[Stillinger-Weber (force field)] ordered Hg0.5Zn0.5Te (No. 115) (remark: without LO-TO splitting): highest zone-center phonon frequency = 268 cm-1
[DFT-LDA] C2H3CuClN (No. 11): volume = 11.1 Å³/atom
[HSE06 hybrid DFT] AgSiF6 (No. 2) (remark: without LO-TO splitting): highest zone-center phonon frequency = 835 cm-1
[rVV10] Sn7GeAs8Se8 (No. 3), 3 GPa (remark: without LO-TO splitting): highest zone-center phonon frequency = 268 cm-1
[GGA-PBEsol] NiAs-type IrSn, 3 GPa (remark: without LO-TO splitting): highest zone-center phonon frequency = 183 cm-1
[GGA-PBEsol] AuSnBi (No. 216) (remark: without LO-TO splitting): highest zone-center phonon frequency = 96 cm-1
[r2SCAN-L] Zr3TiBi2Sb2 (No. 156): formation energy = -0.48 eV/atom
[GGA-PBEsol] TiGeO4 (No. 119): volume = 11.1 Å³/atom
[AM05] Ti3AlC2N2 (No. 156): density of states within about 0.2 eV of the Fermi level = 0.310 states/eV per atom
[PBEsol on HSE06 bands + spin-orbit coupling] Sc2Se3 (Immm), -0.5% uniaxial strain along [010]: electron mobility at 300 K (mean over directions) = 88.56 cm²/(V s), electron mobility at 300 K (along the stress) = 39.15 cm²/(V s), electron mobility at 300 K (across the stress, on average) = 113.3 cm²/(V s), hole mobility at 300 K (mean over directions) = 162.1 cm²/(V s), hole mobility at 300 K (along the stress) = 144.2 cm²/(V s), hole mobility at 300 K (across the stress, on average) = 171.0 cm²/(V s)
[DD-RSH-CAM] Ag2ZnSiSe2S2 (Pc): computed band gap = 2.49 eV
[WC] TlGaF6 (No. 148): lowest optical phonon at the zone centre (negative if imaginary) = 109.1 cm⁻¹
[PBEsol+DMFT] CoPt2 (No. 71): largest lasting moment of a d shell in the paramagnet = 1.418 μB, largest instantaneous moment of a d shell = 1.856 μB, mass enhancement of the quasiparticles = 2.526
[GGA-PBEsol] GaAlN2 (R3m), -1% uniaxial strain along [11-20]: computed smallest direct gap = 2.648 eV
[HSE06 hybrid DFT] ordered In0.5Al0.5Sb (No. 160), -0.8% [11-20] uniaxial strain: lattice constant a = 4.493 Å, lattice constant c = 44.16 Å, density = 5.000 g/cm³, mean distance to the nearest neighbour = 2.719 Å, shortest distance from Sb to its first shell of neighbours = 2.664 Å, longest distance from Sb to its first shell of neighbours = 2.832 Å
[GGA-PBEsol] AuIrS2 (R-3m): hole mass (harmonic mean over directions) = 0.587 m_e, shear modulus (Hill average) = 38.76 GPa, Young's modulus (Hill average) = 106.1 GPa, elastic constant C11 = 176.1 GPa, elastic constant C12 = 78.27 GPa
[HSE06+BSE] Al4GeHfO10 (No. 38): refractive index at 589 nm with excitons = 1.894
[optB88-vdW] Hf2ZrS2Se4 (No. 12), -2% (001) biaxial strain: computed band gap = 0.36 eV
[rVV10] CuAu-ordered CuAlSe2: formation energy = -0.50 eV/atom
[DD-RSH-CAM] CaSnO3 (R-3), -1% biaxial strain in the (0001) plane: computed band gap = 6.58 eV; vs experiment: unstrained CaSnO3 (R-3): band gap = 4.4 eV (powder, optical absorption)
[HSE06 hybrid DFT] antiperovskite Ca3SnO, -3% [111] uniaxial strain: volume = 22.0 Å³/atom; vs experiment: unstrained Ca3SnO (Pm-3m): volume = 22.59 Å³/atom (diffraction)
[GGA-PBEsol] K3TaTe4 (No. 217) (remark: without LO-TO splitting): highest zone-center phonon frequency = 207 cm-1
[HSE06 hybrid DFT] ZnLa3O (No. 221), fixed MgLa3O cell: computed band gap = 0.00 eV
[AM05] NaAlSnTe2Se2 (No. 5) (remark: doubtful): hole mass (harmonic mean over directions) = 1.377 m_e
[evGW@r2SCAN] alpha-AgGaO2 (R-3m), +2.25% shear strain between [1-100] and [11-20]: computed band gap = 2.32 eV; vs experiment: unstrained AgGaO2 (α, delafossite, R-3m): band gap = 2.38 eV
[GGA-PBEsol] Zr3C (Immm) (remark: without LO-TO splitting): highest zone-center phonon frequency = 584 cm-1
[r2SCAN meta-GGA] Ca2LaAgF8 (No. 139): formation energy = -3.78 eV/atom
[r2SCAN meta-GGA] RaAuSeF (No. 129), -1.5% (110) biaxial strain: volume = 23.3 Å³/atom
[DFT-LDA] KNaTl2I4 (No. 10), +3% strain along the [100] axis, no transverse cell relaxation: energy relative to the unstrained cell = 2.957 meV/atom, uniaxial stress, positive in tension = 0.814 GPa
[PBE0-1/3] In3Al2P2As3 (No. 160): computed band gap = 2.51 eV
[r2SCAN meta-GGA] SrCa5O6 (No. 12), -0.5% (001) biaxial strain: energy relative to the unstrained cell = 0.534 meV/atom, mean in-plane stress, positive in tension = -1.198 GPa
[HSE06 hybrid DFT] TiNbGe4 (No. 22): elastic Debye temperature = 491.6 K